Calculated properties

Within DFT-LDA, PbSnO2 in I-4m2 (remark: doubtful: it includes the strain energy of another functional's geometry) is found to have a formation energy of -1.52 eV/atom.
Within GGA-PBEsol, In3GaAs3Sb in Pmm2 is found to have a formation energy of -0.16 eV/atom.
Mg2Pt in P6222 was studied in PW91 (remark: doubtful: it includes the strain energy of another functional's geometry), where its formation energy equals -0.70 eV/atom. Measurements on Mg2Pt (I4/mcm) find a formation enthalpy of -195.6 kJ/mol (powder, 298 K, solution calorimetry in tin).
Within GGA-PBEsol, Hf2ZrNbO8 in P2 (remark: doubtful: it includes the strain energy of another functional's geometry) is found to have a formation energy of -3.27 eV/atom.